First-principles data

formula	space group	case	functional	remark	result	experimental value
NaLi2AcBi2	P-3m1, #164	-	HSE06	-	calculated minimum vertical band gap 1.377 eV; reciprocal of the direction-averaged inverse hole effective mass 0.177 m_e	-
β-MoNi4	-	uniaxial strain ε = -0.75% along [110]	SCAN+rVV10	-	density of states within about 0.2 eV of the Fermi energy 0.978 states/eV per atom	-
Ni2PdSn2	P3m1, #156	+1.5% biaxial strain in (0001), no Poisson relaxation	r2SCAN	-	average nearest-neighbor distance ⟨dNN⟩ 2.563 Å; shortest Sn–neighbor distance in the first coordination shell 2.481 Å; longest Sn bond length in the first coordination shell 2.898 Å	-
Li3SeH	Pm-3m	-	PET-MAD-S 1.6 (machine-learned potential)	-	atomic volume 12.2 Å³ per atom	-
SrTaO2	C2/m, #12	with the lattice vectors of CaTaO2	vdW-DF-C09	-	density of states within about 0.2 eV of the Fermi energy 0.378 states/eV per atom	-
VAu4	C2/m	-1.6% biaxial strain in the (001) plane	r2SCAN	-	density of states within about 0.4 eV of the Fermi energy 0.460 states/eV per atom; highest spin magnetic moment among all atomic sites 2.413 μB; elastic strain energy 4.619 meV per atom; mean in-plane stress σ∥ (positive = tensile) -2.705 GPa	unstrained VAu4 (I4/m): ordered moment = 1 μB (for V, pulsed-field magnetization)
SrMg4O5	C2/m, #12	+3% (001) biaxial strain	PBEsol	-	average electron effective mass 0.32 m_e	-
germanium(IV) selenide	P6_3/mmc, #194	-	MS2	doubtful: it includes the strain energy of another functional's geometry	energy difference ΔE with respect to the P41212 phase 307.4 meV per atom	-
rock salt magnesium selenide	-	P = 2 GPa	WC	-	atomic volume 19.7 Å³ per atom	-
Ir2Sn2SeS	Pc	-1.2% biaxial strain in the (010) plane	PBEsol	-	reciprocal of the direction-averaged inverse hole effective mass 0.344 m_e; elastic strain energy 4.922 meV per atom; mean in-plane stress σ∥ (positive = tensile) -3.462 GPa	-
B1 cadmium(II) oxide	-	-	revTPSS	-	density of states within about 0.2 eV of the Fermi energy 0.255 states/eV per atom; mean Fermi speed 2.273 10⁵ m/s	-
monoclinic tetrathiafulvalene (C6H4S4)	-	+1.5% biaxial strain in (001), no Poisson relaxation	HSE06+D3(BJ)	-	calculated minimum vertical band gap 2.272 eV; reciprocal of the direction-averaged inverse hole effective mass 2.155 m_e	-
Zr6RuRh	I4/mmm	-	HSE06	-	E_f -0.42 eV atom⁻¹	-
VMoAlGe3	Cm, #8	-	LDA	doubtful: it includes the strain energy of another functional's geometry	E_f -0.22 eV atom⁻¹	-
SrCd2N2	P-3m1, #164	-	r2SCAN	-	bulk modulus 98 GPa	-
Li5BiO5	C2/m, #12	-	PBEsol	-	average electron effective mass 0.54 m_e	-
ordered Sr2Zn0.5Cd0.5Pb2OS6	P-4, #81	-	r2SCAN+rVV10	doubtful	reciprocal of the direction-averaged inverse hole effective mass 0.452 m_e	-
Li3Cu3P2S8	P1, #1	-	PBEsol	doubtful: two programs disagree under PBEsol	average electron effective mass 1.17 m_e	-
InAu2SnBi	C2/m	-	r2SCAN	-	density of states within about 0.2 eV of the Fermi energy 0.383 states/eV per atom	-
MnCo4Al5	P4/mmm	-	PBEsol	-	calculated VBM–CBM gap 0.00 eV	-
Co2Ni2SnGe	Pmc21	-	PBEsol	-	density of states within about 0.4 eV of the Fermi energy 0.976 states/eV per atom; spin polarization ratio near the Fermi energy -21.81 %; highest spin magnetic moment among all atomic sites 0.357 μB	-
Li2AgSb	Amm2, #38	-	HSE06	-	density of states within about 0.2 eV of the Fermi energy 0.202 states/eV per atom; mean Fermi speed 3.943 10⁵ m/s	-
TlErS2	P6_3/mmc, #194	-	HISS	-	net magnetic moment μ 0.74 μB/atom	-
TaV2Ge2	P4/mbm, #127	-	MACE-MPA-0 (machine-learned potential)	-	atomic volume 14.8 Å³ per atom	-